First-principles data

HISS gives dibismuth tetroxide (BiO2) in #15 a calculated minimum direct band gap of 3.317 eV. As measured, it has an optical gap of 2.0 eV (at an unstated temperature).

HSE06 hybrid DFT predicts that stannous sulfide (SnS) in #62 (uniaxial [001] strain of +2.4%) has a calculated minimum direct band gap of 1.204 eV. Experimentally, unstrained SnS (orthorhombic, Pnma) has a smallest direct gap of 1.3 eV (approximate).